According to DFT-PBEsol, CoPt$_2$Cu$_3$ (#156) has a volume of 13 Å³/atom.
At the LAK level, SnPb (#123) (1 + 1 superlattice) (remark: doubtful: the k-mesh, or the interpolation on it, may be too coarse) shows a density of states within about 0.4 eV of the Fermi level of 0.485 states/eV per atom.
At the PBE+D3(BJ) level, a sheet of SbBiSeTe2 (two layers, parallel, Te over Te) shows a binding energy of the two layers of 0.242 J/m².
At the DFT-PBE level, cubic zirconium mononitride (remark: doubtful) shows a volume of 12 Å³/atom. Measurements on it find a volume of 11.99 Å³/atom (diffraction).